Calculated properties

Sc4InGaN2 (space group P-6m2); optB86b-vdW; theoretical energy band gap: 0.0 eV
PbCa₄Te₅ (space group I4/mmm); hybrid DFT (HSE06); theoretical energy band gap: 1.7 eV
GaNi₂Sr₂Ge (space group P4mm); PBEsol+DMFT; theoretical energy band gap: 0.0 eV
IrNaTe₂ (space group R3m); hybrid DFT (HSE06); theoretical energy band gap: 1.0 eV
Al₆As₅Sb (space group P3m1); hybrid DFT (HSE06); theoretical energy band gap: 1.1 eV
rhombohedral graphite (C) (space group R-3m), -2% uniaxial strain along [11-20]; LDA (VWN); theoretical energy band gap: 0.0 eV [expt.: unstrained C (diamond, Fd-3m): band gap 5.5 eV]
MgCdTe2 (space group P-4m2), at 1.5 GPa; TASK; theoretical energy band gap: 3.0 eV
Lu2AgSn (space group Fm-3m); HSEsol; theoretical energy band gap: 0.0 eV
ordered WSe₁.₅Te₀.₅ (space group Cm); DFT (LDA); theoretical energy band gap: 0.9 eV
PbZrTeSe₆ (space group Cm); hybrid DFT (HSE06); theoretical energy band gap: 0.0 eV
ordered Cd₀.₂₅Zn₀.₇₅S₀.₅Se₀.₅ (space group Amm2); DFT (LDA); theoretical energy band gap: 1.1 eV
ordered Si₀.₅Ge₀.₃₇₅Sn₀.₁₂₅ (space group Cm), (001) biaxial strain, ε = -2%; DFT-PBEsol; theoretical energy band gap: 0.0 eV
PbSnGe₃Si₃ (space group Pm); hybrid DFT (HSE06); theoretical energy band gap: 0.3 eV
Ac4N2S3 (space group C2/m); hybrid DFT (HSE06); theoretical energy band gap: 2.3 eV
OsSrLi₂O₆ (space group Fm-3m); DD-RSH-CAM; theoretical energy band gap: 2.5 eV
BeMgH₂F₂ (space group C2); hybrid DFT (HSE06); theoretical energy band gap: 6.9 eV